We ran PET-OMAD-S (machine-learned potential) on B1 InP and found that its volume is 20 Å³/atom. Experiment gives InP (F-43m) a volume of 25.27 Å³/atom (diffraction).